Calculated properties

Formula; Space group; System; Theory; Remark; Result; experiment
L10 iron palladium; -; -; DFT-PBEsol; -; "D_calc 10.23 g/cm^3; average nearest-neighbor distance 2.644 Å; lattice parameter a 2.664 Å; cell parameter along the c axis 3.711 Å; mean bond length between the Pd site and its 12 nearest neighbours 2.651 Å"; a = 2.73, c = 3.73 Å (L1_0, small primitive tetragonal cell)
ZrNbBSi; R3m; -; DFT-PBE; -; "D_calc 5.898 g/cm^3; average nearest-neighbor distance 2.420 Å; lattice parameter a 3.405 Å; cell parameter along the c axis 18.77 Å; mean bond length between the B site and its 6 nearest neighbours 2.371 Å"; -
PdNiGe4; R-3m; -; DFT (r2SCAN); -; "D_calc 7.550 g/cm^3; average nearest-neighbor distance 2.480 Å; lattice parameter a 4.101 Å; cell parameter along the c axis 20.65 Å; mean bond length between the Pd site and its 8 nearest neighbours 2.589 Å"; -
VS2 (vanadium(IV) sulfide); Pa-3; -2% biaxial strain in the (001) plane; DFT-PBEsol; -; "D_calc 4.109 g/cm^3; average nearest-neighbor distance 2.344 Å; minimum distance from S to its nearest neighbors 2.344 Å; maximum distance from S to its first-shell neighbors 2.606 Å; lattice strain Δd/d0 of the (001) planes 1.349 %"; -
ordered Cd0.8Hg0.2Te; R3m; -; DFT-PBEsol; -; "D_calc 6.238 g/cm^3; average nearest-neighbor distance 2.813 Å; lattice parameter a 4.597 Å; cell parameter along the c axis 56.23 Å; mean bond length between the Hg site and its 4 nearest neighbours 2.817 Å"; -
GeTiO3; Amm2; -; DFT-PBE; -; "D_calc 4.431 g/cm^3; average nearest-neighbor distance 1.856 Å; lattice parameter a 3.767 Å; unit-cell parameter b 5.587 Å; cell parameter along the c axis 6.001 Å; mean bond length between the Ge site and its 5 nearest neighbours 2.288 Å"; -
CdPb3Te4; Pm-3m; +1.6% biaxial strain in the (001) plane; DFT-PBEsol; -; "D_calc 7.875 g/cm^3; average nearest-neighbor distance 3.162 Å; minimum distance from Cd to its nearest neighbors 3.162 Å; maximum distance from Cd to its first-shell neighbors 3.221 Å; lattice strain Δd/d0 of the (001) planes -0.241 %"; -
FeMnPtNi; P2/m; -; DFT-PBEsol; not the ground state; "D_calc 12.40 g/cm^3; average nearest-neighbor distance 2.561 Å; lattice parameter a 4.406 Å; unit-cell parameter b 2.614 Å; cell parameter along the c axis 4.468 Å; lattice angle β of the conventional cell 108.5 °"; -
HfMoCo2Si2; Pmc2_1; -; DFT-PBE; -; "D_calc 9.215 g/cm^3; average nearest-neighbor distance 2.393 Å; lattice parameter a 3.688 Å; unit-cell parameter b 7.049 Å; cell parameter along the c axis 6.217 Å; mean bond length between the Mo site and its 16 nearest neighbours 2.888 Å"; -
wurtzite indium monophosphide; P6_3mc; -; DFT-PBEsol; -; "D_calc 4.782 g/cm^3; average nearest-neighbor distance 2.541 Å; lattice parameter a 4.146 Å; cell parameter along the c axis 6.804 Å; mean bond length between the In site and its 4 nearest neighbours 2.543 Å"; "InP (F-43m): density 4.81 g/cm³; InP (P63mc): a = 4.142, c = 6.801 Å (nanostructure, X-ray diffraction)"
NaCl-type stannous selenide; -; +0.75% biaxial strain in the (001) plane; rev-vdW-DF2; -; "D_calc 5.918 g/cm^3; average nearest-neighbor distance 3.010 Å; minimum distance from Sn to its nearest neighbors 3.010 Å; maximum distance from Sn to its first-shell neighbors 3.036 Å; lattice strain Δd/d0 of the (001) planes -0.108 %"; unstrained SnSe (Pnma): density 6.18 g/cm³ (theoretical (fully dense) density)
ZnSnSb2 (zinc tin antimonide); P-4m2; -; DFT-PBE; -; "D_calc 5.432 g/cm^3; average nearest-neighbor distance 2.722 Å; lattice parameter a 4.542 Å; cell parameter along the c axis 6.336 Å; mean bond length between the Sb site and its 4 nearest neighbours 2.773 Å"; ZnSnSb2 (sphalerite, F-43m): density 5.67 g/cm³